DFT results

orthorhombic UMnCN (Pnma, no. 62) by r2SCAN+rVV10 -> maximum local magnetic moment 2.40 μB, saturation magnetic polarisation J<sub>s</sub> 0.00 T, Fermi-level spin polarization magnitude 0.0 %, energy change from FM to the most stable non-FM ordering -12 meV per magnetic atom
orthorhombic NaV<sub>3</sub>O<sub>6</sub> (Cmcm, no. 63) by r2SCAN+U (remark: the magnetic order is undecided) -> maximum local magnetic moment 1.40 μB, saturation magnetic polarisation J<sub>s</sub> 0.37 T, energy change from FM to the most stable non-FM ordering 0.0 meV per magnetic atom
CsNa2MnS4 (I-42m) by PBE -> maximum local magnetic moment 1.65 μB, saturation magnetic polarisation J<sub>s</sub> 0.00 T, energy change from FM to the most stable non-FM ordering -7 meV per magnetic atom
orthorhombic Zn<sub>4</sub>FeO<sub>5</sub> (Aem2, no. 39) by r2SCAN+U -> maximum local magnetic moment 3.30 μB, saturation magnetic polarisation J<sub>s</sub> 0.00 T, energy change from FM to the most stable non-FM ordering -25 meV per magnetic atom
tetragonal Nd<sub>2</sub>CrO<sub>4</sub> (I4/mmm, no. 139) by r2SCAN (remark: 4f moments left out) -> maximum local magnetic moment 2.85 μB, saturation magnetic polarisation J<sub>s</sub> 0.00 T, energy change from FM to the most stable non-FM ordering -125 meV per magnetic atom
orthorhombic WICl<sub>2</sub> (Cmcm, no. 63) by r2SCAN+U+rVV10 -> maximum local magnetic moment 1.86 μB, saturation magnetic polarisation J<sub>s</sub> 0.00 T
rhombohedral MgNiFe2O6 (R-3, No. 148) by r2SCAN+rVV10 -> maximum local magnetic moment 3.69 μB, saturation magnetic polarisation J<sub>s</sub> 0.00 T, energy change from FM to the most stable non-FM ordering -238 meV per magnetic atom
monoclinic AgTcF<sub>7</sub> (Pc, no. 7) by r2SCAN+rVV10 (remark: the magnetic order is undecided) -> maximum local magnetic moment 0.98 μB, saturation magnetic polarisation J<sub>s</sub> 0.00 T
cubic VCo<sub>2</sub>Zn (Fm-3m, no. 225) by r2SCAN -> maximum local magnetic moment 1.35 μB, saturation magnetic polarisation J<sub>s</sub> 0.00 T, Fermi-level spin polarization magnitude 0.0 %, energy change from FM to the most stable non-FM ordering -87 meV per magnetic atom
tetragonal Cs<sub>2</sub>RbMnCl<sub>6</sub> (I4/m, no. 87) by r2SCAN+rVV10 (remark: the magnetic order is undecided) -> maximum local magnetic moment 3.61 μB, saturation magnetic polarisation J<sub>s</sub> 0.15 T, energy change from FM to the most stable non-FM ordering 0.0 meV per magnetic atom
triclinic BaLaCoMnO<sub>6</sub> (P-1, no. 2) by r2SCAN+U -> maximum local magnetic moment 2.94 μB, saturation magnetic polarisation J<sub>s</sub> 0.00 T, energy change from FM to the most stable non-FM ordering -4 meV per magnetic atom
tetragonal BaCrIr<sub>5</sub>P<sub>2</sub> (P4/mmm, no. 123) by r2SCAN -> maximum local magnetic moment 2.05 μB, saturation magnetic polarisation J<sub>s</sub> 0.00 T, Fermi-level spin polarization magnitude 0.0 %, energy change from FM to the most stable non-FM ordering -1 meV per magnetic atom
monoclinic Cu<sub>2</sub>PdO<sub>3</sub> (C2/c, no. 15) by r2SCAN -> maximum local magnetic moment 0.59 μB, saturation magnetic polarisation J<sub>s</sub> 0.00 T, energy change from FM to the most stable non-FM ordering -32.2 meV per magnetic atom
NaFeC2 (Amm2) by r2SCAN -> maximum local magnetic moment 2.83 μB, saturation magnetic polarisation J<sub>s</sub> 0.67 T, Fermi-level spin polarization magnitude 100 %, energy change from FM to the most stable non-FM ordering 34.1 meV per magnetic atom
rhombohedral FeCr(BO<sub>3</sub>)<sub>2</sub> (R32, no. 155) by r2SCAN+rVV10 -> maximum local magnetic moment 3.93 μB, saturation magnetic polarisation J<sub>s</sub> 0.00 T, energy change from FM to the most stable non-FM ordering -95 meV per magnetic atom
tetragonal CrMnAs (P4/nmm, no. 129) by r2SCAN -> maximum local magnetic moment 3.67 μB, saturation magnetic polarisation J<sub>s</sub> 0.00 T, Fermi-level spin polarization magnitude 0.0 %, energy change from FM to the most stable non-FM ordering -206.7 meV per magnetic atom; vs experiment: ordered moment 3.14 μB (Cu2Sb type, for Mn, M(II) site, mainly Mn)
orthorhombic BaNi<sub>2</sub>F<sub>6</sub> (Pnma, no. 62) by r2SCAN+U -> maximum local magnetic moment 1.74 μB, saturation magnetic polarisation J<sub>s</sub> 0.00 T, energy change from FM to the most stable non-FM ordering -27 meV per magnetic atom
monoclinic Li<sub>5</sub>Mn<sub>3</sub>O<sub>8</sub> (C2/m, no. 12) by r2SCAN+U+rVV10 (remark: the magnetic order is undecided) -> maximum local magnetic moment 3.31 μB, saturation magnetic polarisation J<sub>s</sub> 0.87 T, energy change from FM to the most stable non-FM ordering 1 meV per magnetic atom
hexagonal ScMn<sub>6</sub>AlGe<sub>5</sub> (P-6m2, no. 187) by r2SCAN -> maximum local magnetic moment 2.53 μB, saturation magnetic polarisation J<sub>s</sub> 0.00 T, Fermi-level spin polarization magnitude 0.0 %, energy change from FM to the most stable non-FM ordering -8 meV per magnetic atom
tetragonal Mn<sub>4</sub>RuB<sub>2</sub>P (I4/mcm, no. 140) by r2SCAN -> maximum local magnetic moment 2.79 μB, saturation magnetic polarisation J<sub>s</sub> 1.56 T, Fermi-level spin polarization magnitude 23 %, energy change from FM to the most stable non-FM ordering 16 meV per magnetic atom
NaMnSi<sub>2</sub>O<sub>6</sub> clinopyroxene by r2SCAN+U -> maximum local magnetic moment 3.34 μB, saturation magnetic polarisation J<sub>s</sub> 0.44 T, energy change from FM to the most stable non-FM ordering 2 meV per magnetic atom
cubic cesium silver iron chloride (Cs<sub>2</sub>AgFeCl<sub>6</sub>) (Fm-3m, no. 225) by HSE06 -> maximum local magnetic moment 4.10 μB, saturation magnetic polarisation J<sub>s</sub> 0.00 T, energy change from FM to the most stable non-FM ordering -23 meV per magnetic atom; vs experiment: ordered moment 3.5 μB (for Fe, 1.5 K, neutron powder diffraction)
trigonal Li<sub>2</sub>Ag<sub>2</sub>Cr<sub>5</sub>O<sub>10</sub> (P-3m1, no. 164) by r2SCAN+U (remark: the magnetic order is undecided) -> maximum local magnetic moment 2.44 μB, saturation magnetic polarisation J<sub>s</sub> 0.47 T, Fermi-level spin polarization magnitude 85 %, energy change from FM to the most stable non-FM ordering -2 meV per magnetic atom
monoclinic ferric oxide (Fe<sub>2</sub>O<sub>3</sub>) (C2/c, no. 15) by r2SCAN+U -> maximum local magnetic moment 3.91 μB, saturation magnetic polarisation J<sub>s</sub> 0.00 T, energy change from FM to the most stable non-FM ordering -218.9 meV per magnetic atom; vs experiment: Fe2O3 (hematite, R-3c): ordered moment 4.9 μB (for Fe, bulk); Fe2O3 (γ (maghemite)): saturation magnetisation 0.52 T (saturation)